Simulation summary

We ran GGA-PBEsol on a neutral vacant In site (Va_In) (site 5 of 5) in In5P4Sb (space group Cm) (30-atom cell) and found that its theoretical largest energy gap near the Fermi level is 0.201 eV and its theoretical occupied-unoccupied gap is 0.000 eV.

We ran evGW@r²SCAN on a neutral In antisite on the Al site (In_Al) in In3AlAs4 (space group Amm2) (32-atom cell) and found that its theoretical largest energy gap near the Fermi level is 0.705 eV and its theoretical occupied-unoccupied gap is 0.705 eV.

When dibismuth tetroxide (BiO2) (space group Pnna) is calculated with RS-DDH, the theoretical largest energy gap near the Fermi level is 2.348 eV and the theoretical occupied-unoccupied gap is 2.348 eV. Experimentally, BiO2 (monoclinic, C2/c) has an optical gap of 2.0 eV (powder, UV-Vis diffuse reflectance).

We ran AM05 on substitutional S on the O site (S_O) (site 1 of 2) in CaCu2O4 (space group Pmna) (12.5% S) and found that its theoretical largest energy gap near the Fermi level is 0.580 eV and its theoretical occupied-unoccupied gap is 0.580 eV.

When substitutional Sn on the Si site (Sn_Si) in Zr2Ge3SiN8 (space group R3m) (1 in 4) is calculated with DFT-LDA, the theoretical largest energy gap near the Fermi level is 1.198 eV and the theoretical occupied-unoccupied gap is 1.198 eV.

When Au substituting for Mg (site 2 of 2) in Mg2CdZn3Te6 (space group P1) (1 in 4) is calculated with GGA-PBEsol, the theoretical largest energy gap near the Fermi level is 0.905 eV and the theoretical occupied-unoccupied gap is 0.000 eV.

We ran AM05 on zinc tin trioxide (ZnSnO3) (space group R32) and found that its theoretical largest energy gap near the Fermi level is 1.321 eV and its theoretical occupied-unoccupied gap is 1.321 eV. As measured, ZnSnO3 (R-3) has an optical gap of 3.7 eV (at an unstated temperature, by optical absorption).

We ran r²SCAN-L on SnGeTe2 (space group Pm) and found that its theoretical largest energy gap near the Fermi level is 0.436 eV and its theoretical occupied-unoccupied gap is 0.436 eV.

When In3BN4 (space group P-43m) is calculated with HSE06 hybrid DFT, the theoretical largest energy gap near the Fermi level is 0.734 eV and the theoretical occupied-unoccupied gap is 0.734 eV.

We ran HSE06 hybrid DFT on tetragonal zircon BiVO4 (space group I41/amd) and found that its theoretical largest energy gap near the Fermi level is 3.728 eV and its theoretical occupied-unoccupied gap is 3.728 eV.

We ran EV93 on a neutral vacant Te site (Va_Te) (next to 3 In) in a sheet of InSbSeTe2 (35-atom cell) and found that its theoretical largest energy gap near the Fermi level is 0.804 eV and its theoretical occupied-unoccupied gap is 0.102 eV.

When Ag3PSe4 (space group Pmn2_1) is calculated with PBEsol+D3, the theoretical largest energy gap near the Fermi level is 0.368 eV and the theoretical occupied-unoccupied gap is 0.368 eV.

When substitutional vanadium on the Mg site in NiAs-type magnesium telluride (1 in 36) is calculated with GGA-PBEsol, the theoretical largest energy gap near the Fermi level is 0.324 eV and the theoretical occupied-unoccupied gap is 0.324 eV. Experiment gives undoped MgTe (phase not stated) a band gap of 3.49 eV.

When substitutional Bi on the Mn site (Bi_Mn) in MnZn2WO6 (space group R3) (1 in 4) is calculated with r²SCAN+rVV10 (remark: not the ground state), the theoretical largest energy gap near the Fermi level is 1.146 eV and the theoretical occupied-unoccupied gap is 0.000 eV.

When a neutral vacant N site (Va_N) (site 1 of 3) in Sc2C3N6 (space group C2/m) (33-atom cell) is calculated with HSE06 hybrid DFT, the theoretical largest energy gap near the Fermi level is 2.890 eV and the theoretical occupied-unoccupied gap is 0.000 eV.

When a neutral Na antisite on the K site (Na_K) (next to 4 As, 4 K and 3 Na) in RbK3Na2As2 (space group P3m1) (32-atom cell) is calculated with HSE06 hybrid DFT, the theoretical largest energy gap near the Fermi level is 0.669 eV and the theoretical occupied-unoccupied gap is 0.669 eV.